Simulation summary

When monoclinic PtPd<sub>2</sub>NiSi<sub>4</sub> [Pm] (at p = 3 GPa) is calculated with DFT (PBE), the density of states within about 0.2 eV of the Fermi level is 0.278 states/eV per atom.
When a sheet of NbZrS2Te2 (-2.4% biaxial strain in its plane) is calculated with MACE-MPA-0 (machine-learned potential), the energy relative to the unstrained cell is 10.56 meV/atom and the mean in-plane stress, positive in tension is -1.985 N/m.
We ran DFT (PBEsol) on orthorhombic HgCdSSe [Pmm2] and found that its bulk modulus is 56 GPa.
We ran DFT (PBE) on hexagonal YCr<sub>6</sub>Ge<sub>6</sub> [P6/mmm] and found that its lattice constant a is 5.107 Å and its lattice constant c is 8.317 Å. Experiment gives it a = 5.169, c = 8.279 Å (HfFe6Ge6-type, powder X-ray diffraction).
When monoclinic Ga<sub>4</sub>Al<sub>4</sub>As<sub>7</sub>Sb [Pm] is calculated with PBE+D4, the electron effective mass is 0.06 m_e.
When zinc-blende ZnSe [F-43m] (-1% biaxial strain in the (001) plane) is calculated with PBEsol0, the computed band gap is 2.53 eV. In the lab, unstrained ZnSe (F-43m) shows a band gap of 2.8 eV (bulk).
When rutile NbO<sub>2</sub> is calculated with DFT (PBE), the density of states within about 0.2 eV of the Fermi level is 0.516 states/eV per atom.
We ran r2SCAN meta-GGA on V<sub>2</sub>AlC MAX phase (+2% (0001) biaxial strain) and found that its lattice constant a is 2.945 Å, its lattice constant c is 12.95 Å, its density is 4.810 g/cm³, its mean distance to the nearest neighbour is 2.202 Å, its shortest distance from Al to its first shell of neighbours is 2.731 Å and its longest distance from Al to its first shell of neighbours is 2.945 Å. In experiments on unstrained V2AlC (P63/mmc), a = 2.91, c = 13.14 Å (powder, XRD) and the density is 4.81 g/cm³ (polycrystal).
When CdHgZn3Te5 [Cm] (+3% uniaxial strain along [001]) is calculated with DFT (PBEsol), the lattice constant a is 22.72 Å, the lattice constant b is 4.353 Å, the lattice constant c is 6.446 Å, the density is 6.231 g/cm³, the mean distance to the nearest neighbour is 2.673 Å and the shortest distance from Hg to its first shell of neighbours is 2.814 Å.
We ran GW (G0W0 from PBE) on tetragonal Sn<sub>2</sub>CO<sub>2</sub> [I-4m2] and found that its computed smallest direct gap is 0.689 eV.
We ran WC on orthorhombic TaNbAsP [Imm2] and found that its density of states within about 0.2 eV of the Fermi level is 0.148 states/eV per atom.
We ran r2SCAN meta-GGA on Co9Cu5 [P3m1] (-2.4% biaxial strain in the (0001) plane) and found that its magnetic moment is 1.12 μB/atom.
When orthorhombic KFeCl<sub>3</sub> [Pnma] (-0.75% (010) biaxial strain) is calculated with DFT (PBEsol), the longest distance from K to its first shell of neighbours is 3.295 Å and the strain normal to the (010) plane is 0.575 %.
We ran r2SCAN meta-GGA on orthorhombic RuTaO<sub>4</sub> [Cmmm] (at p = 5 GPa) and found that its magnetic moment is 0.17 μB/atom.
We ran DFT (PBEsol) on Ag2CuTi [P4/mmm] (at 16 GPa) and found that its spin polarisation near the Fermi level is 42.48 %.
We ran LAK on cubic TiNi<sub>2</sub>Sn [Fm-3m] and found that its density of states within about 0.2 eV of the Fermi level is 0.621 states/eV per atom and its mean Fermi velocity is 3.241 10⁵ m/s.
When trigonal Co<sub>5</sub>Ni<sub>2</sub>Cu [P3m1] (using the Co<sub>5</sub>Ag<sub>2</sub>Cu cell parameters) is calculated with DFT (PBEsol), the magnetic moment is 1.21 μB/atom.
We ran DFT-LDA on Co4GeSi [P-6m2] (on the lattice of Pd4GeSi) and found that its density of states within about 0.2 eV of the Fermi level is 1.813 states/eV per atom, its spin polarisation near the Fermi level is -54.96 % and its largest spin moment on one atom is 1.373 μB.
When CsSb2Se6 [Fd-3m] (on the lattice of CsW2Se6) is calculated with DFT (PBE), the computed band gap is 0.00 eV.
We ran PBE+D3(BJ) on rhombohedral SbI<sub>3</sub> [R-3] (+0.5% (0001) biaxial strain) and found that its volume is 40.7 Å³/atom. Measurements on unstrained SbI3 (R-3) find a volume of 42.20 Å³/atom (diffraction).
We ran DFT (PBE) on YCrO3 [Pnma] (-1% biaxial strain in the (001) plane) (remark: not the ground state) and found that its volume is 11.0 Å³/atom.
When trigonal BaSc<sub>2</sub>Si<sub>2</sub>O<sub>8</sub> [P-3c1] is calculated with HSE06 hybrid DFT, the computed smallest direct gap is 6.133 eV.
When trigonal GeBi<sub>2</sub>In<sub>2</sub>Te<sub>7</sub> [P-3m1] is calculated with rev-vdW-DF2, the formation energy is -0.21 eV/atom.
We ran GW (G0W0 from PBE) on monoclinic In<sub>2</sub>GaAlN<sub>4</sub> [Pm] and found that its computed smallest direct gap is 1.142 eV.